[GGA-PBEsol] α-molybdenum diboride(10-11) surface (P6/mmm), 8.2 Å thick layer: work function = 4.97 eV
[GGA-PBE] Hg2Na, film, in (10-10) orientation,, ≈14 Å thick, Hg → Ag substitution at the outermost Hg sites: work function = 3.91 eV
[revPBE] C40 tantalum disilicide(0001) surface, 4.4 Å thick layer: work function = 4.23 eV [lab value: TaSi2 (P6422): work function = 4.75 eV]
[r²SCAN] CaSrN(110) surface (P2/m), 12.6 Å thick layer: work function = 2.19 eV
[r²SCAN] gamma-P3N5 (Imm2), (100) surface, 6.5 Å film: work function = 6.77 eV
[DFT-LDA] rhombohedral antimony(0001) surface (R-3m), 7.4 Å thick layer: work function = 4.62 eV [lab value: Sb (R-3m): work function = 4.56 eV (mean of literature values, surface cleanliness less certain)]
[GGA-PBEsol] GaSb (I-4m2), (100) surface, 16.3 Å film: work function = 4.27 eV [lab value: GaSb (F-43m): work function = 4 eV (single crystal, (100) face, p-type)]
[r2SCAN+D3(BJ)-ATM] MoReS4 (Pm), sheet, 2 layers: work function = 4.55 eV